According to GW (G0W0 from PBE), ScAlN2 in P-6m2 has a calculated band gap of 2.7 eV.
At the PET-OMat-S (machine-learned potential) level, Au3Pb in Fm-3m (remark: without LO-TO splitting) shows a highest zone-center phonon of 87 cm-1.
According to PET-OMat-S (machine-learned potential), 14H-silicon carbide in P3m1 has a volume of 10 Å³/atom. As measured, it has a volume of 10.35 Å³/atom (diffraction).
At the GGA-PBE level, RbAuSe in Cmcm shows a volume of 36 Å³/atom. As measured, it has a volume of 31.76 Å³/atom (diffraction).
According to RPBE, ZrTiS4 in P-4m2 (at a pressure of 2 GPa) has a volume of 20 Å³/atom.
According to PET-OMat-S (machine-learned potential), BaSrHfSnO6 in F-43m (+0.75% uniaxial deformation along [110]) has an energy relative to the unstrained cell of 0.567 meV/atom and a uniaxial stress, positive in tension of 1.662 GPa.
At the r²SCAN level, CaF2-type cobalt disilicide (at a pressure of 1.5 GPa) shows a lattice constant a of 5.300 Å, a density of 5.135 g/cm³, a mean distance to the nearest neighbour of 2.295 Å, a shortest distance from Co to its first shell of neighbours of 2.295 Å, a longest distance from Co to its first shell of neighbours of 2.295 Å and a change in volume of -0.745 %. As measured, CoSi2 (CaF2 type, Fm-3m) at ambient pressure has a = 5.37 Å. As measured, CoSi2 (Fm-3m) at ambient pressure has a density of 4.9 g/cm³ (300 K).
At the PBE+D3 level, a two-dimensional structure of InS (indium monosulfide) (+2.4% in-plane biaxial strain) shows a calculated smallest direct gap of 1.502 eV.
At the HSE06@PBE level, BiTaO4 (bismuth tantalate) in Cmmm shows a calculated smallest direct gap of 3.198 eV. In the lab, BiTaO4 (P-1) shows a band gap of 3.06 eV (powder, UV-vis diffuse reflectance).
According to GGA-PBEsol, Sr2N (strontium subnitride) in R-3m (+2.4% uniaxial deformation along [0001]) has a density of states within about 0.2 eV of the Fermi level of 0.308 states/eV per atom, a mean Fermi velocity of 4.823 10⁵ m/s, an energy relative to the unstrained cell of 2.107 meV/atom and a uniaxial stress, positive in tension of 0.993 GPa.
At the GFN1-xTB (tight binding) level, Ga4NP3 in P-4m2 ([100]–[001] shear strain: +4.5%) (remark: without LO-TO splitting) shows a highest zone-center phonon of 387 cm-1.
At the r²SCAN level, TaAs (tantalum arsenide) in I4_1md shows an elastic constant C44 of 97.11 GPa, a Poisson's ratio (Hill average) of 0.270, a longitudinal speed of sound in a polycrystal of 5.153 km/s, a transverse speed of sound in a polycrystal of 2.893 km/s and an elastic Debye temperature of 369.9 K.